First-principles data

orthorhombic Ga<sub>2</sub>SnGeS<sub>6</sub> (Fdd2, orthorhombic) by PBEsol => formation energy from the elements -0.50 eV atom⁻¹
orthorhombic Cs<sub>2</sub>AgVS<sub>4</sub> (Fddd, orthorhombic) by vdW-DF2 => formation energy from the elements -1.16 eV atom⁻¹
La3LuSe6 (Pnnm) by r2SCAN0 => formation energy from the elements -2.47 eV atom⁻¹
orthorhombic Nd<sub>2</sub>Te<sub>3</sub> (Pnma, orthorhombic) by PBE0 => formation energy from the elements -1.77 eV atom⁻¹; vs measured: Nd2Te3 (phase not stated): formation enthalpy -190 kcal/mol (298 K)
monoclinic P<sub>2</sub>Se<sub>5</sub> (P2<sub>1</sub>/c, monoclinic) by PBE => formation energy from the elements -0.02 eV atom⁻¹
tetragonal BaMoO<sub>4</sub> by r2SCAN+D3 => formation energy from the elements -2.77 eV atom⁻¹; vs measured: formation enthalpy -1507.5 kJ/mol (298 K)
alpha-SnSe (Pnma) by LDA => formation energy from the elements -0.43 eV atom⁻¹; vs measured: formation enthalpy -91 kJ/mol
orthorhombic K<sub>3</sub>Cu<sub>3</sub>Th<sub>2</sub>S<sub>7</sub> (Cmcm, orthorhombic) by PBEsol => formation energy from the elements -1.34 eV atom⁻¹
YbAl2 (Fd-3m) by vdW-DF-cx => formation energy from the elements -0.45 eV atom⁻¹
tetragonal LuAg<sub>2</sub> (I4/mmm, tetragonal) by PET-MAD (a learned potential that was trained on r2SCAN), at its own relaxed structure and not DFT's => formation energy from the elements -0.30 eV atom⁻¹
RhSn2 (I4/mcm) by PBEsol => formation energy from the elements -0.44 eV atom⁻¹
AlOCl (Pmmn) by PBE => formation energy from the elements -2.35 eV atom⁻¹; vs measured: formation enthalpy -794.8 kJ/mol (powder, 298 K, solution calorimetry)
tetragonal HgIn<sub>2</sub>Se<sub>4</sub> (I-4, tetragonal) by AM05 => formation energy from the elements -0.46 eV atom⁻¹
rhombohedral Li<sub>3</sub>Al<sub>2</sub> (R-3m, rhombohedral), r2SCAN-optimized structure by RPA => formation energy from the elements -0.21 eV atom⁻¹
rhombohedral Sr<sub>3</sub>Cr<sub>2</sub>O<sub>8</sub> (R-3m, rhombohedral) by r2SCAN+U => formation energy from the elements -2.67 eV atom⁻¹
vysotskite (PdS) (P4<sub>2</sub>/m, tetragonal) by MS2 => formation energy from the elements -0.36 eV atom⁻¹; vs measured: formation enthalpy -75 kJ/mol